Simulation summary

Q: What does r2SCAN+D3(BJ) give for an As-for-Se substitution in trigonal VZrS2Se2 (P-3m1, No. 164) (12.5% As-doped)?
A: The cell length a is 3.547 angstrom, the cell length c is 11.80 angstrom, the average distance from the impurity site to the 3 nearest atoms is 2.502 angstrom and the ΔV_atom/V_atom is -0.836 %.

Task: estimate the r2SCAN result for an Ir-for-Al substitution in Cr2AlC MAX phase (sublattice concentration 1/8).
Answer: cell length a 2.825 angstrom, cell length c 12.85 angstrom, average distance from the impurity site to the 12 nearest atoms 2.763 angstrom and ΔV_atom/V_atom 1.930 %

Task: estimate the HSE06 result for SrSiO3 (Pna21).
Answer: cell length a 6.466 angstrom, cell length b 11.28 angstrom, cell length c 4.704 angstrom, density 3.168 g/cm3, average nearest-neighbor distance 1.769 angstrom and shortest nearest-neighbor distance 1.597 angstrom
Experimentally, SrSiO3 (hexagonal SrSiO3) has a density of 3.65 g/cm³ (single crystal).

Task: estimate the r2SCAN result for orthorhombic CdAs2 (Pna21, No. 33).
Answer: cell length a 10.36 angstrom, cell length b 5.703 angstrom and cell length c 5.578 angstrom

Q: What does r2SCAN give for an In-for-Sn substitution in NiAs-type SnCu (25% In-doped)?
A: The cell length a is 4.123 angstrom, the cell length c is 5.020 angstrom, the average distance from the impurity site to the 6 nearest atoms is 2.693 angstrom and the ΔV_atom/V_atom is -0.669 %.

Task: estimate the PBEsol result for a Mo-for-Ti substitution (site 2 of 2) in rhombohedral Ti3CrC4 (R-3m, No. 166) (sublattice concentration 1/12).
Answer: cell length a 2.994 angstrom, cell length c 29.11 angstrom, average distance from the impurity site to the 6 nearest atoms 2.133 angstrom and ΔV_atom/V_atom 0.149 %

Task: estimate the r2SCAN result for monoclinic Ta2Mo2C3 (C2/m, No. 12).
Answer: cell length a 10.28 angstrom, cell length b 3.095 angstrom, cell length c 5.356 angstrom, density 11.74 g/cm3, average nearest-neighbor distance 2.132 angstrom and interaxial angle β in the conventional cell 101.7 degrees

Q: What does r2SCAN give for tetragonal WMn2Si (P4/mmm, No. 123)?
A: The cell length a is 4.028 angstrom and the cell length c is 2.945 angstrom.

Q: What does r2SCAN give for an Al-for-Si substitution (site 1 of 2) in orthorhombic CaLaAgSi3 (Fmmm, No. 69) (sublattice concentration 1/12)?
A: The cell length a is 8.385 angstrom, the cell length b is 8.779 angstrom, the cell length c is 14.57 angstrom, the average distance from the impurity site to the 3 nearest atoms is 2.439 angstrom and the ΔV_atom/V_atom is 1.177 %.

Q: What does PBEsol give for an As-for-Bi substitution in monoclinic Ba2SrNBi (P2/m, No. 10) (sublattice concentration 1/6)?
A: The cell length a is 5.182 angstrom, the cell length b is 5.436 angstrom, the cell length c is 5.454 angstrom, the average distance from the impurity site to the 12 nearest atoms is 3.753 angstrom and the ΔV_atom/V_atom is -1.312 %.

Q: What does r2SCAN give for CaTi2O4-type MgAl2O4?
A: The cell length a is 2.775 angstrom, the cell length b is 9.170 angstrom and the cell length c is 9.372 angstrom.
In experiments on it, a = 2.79, b = 9.213, c = 9.397 Å (single crystal, single-crystal X-ray diffraction, on the paper's own axes).

Task: estimate the r2SCAN result for Ti6Pb2O (P-3m1).
Answer: cell length a 5.976 angstrom, cell length c 4.810 angstrom, density 8.012 g/cm3, average nearest-neighbor distance 2.296 angstrom and shortest nearest-neighbor distance 2.101 angstrom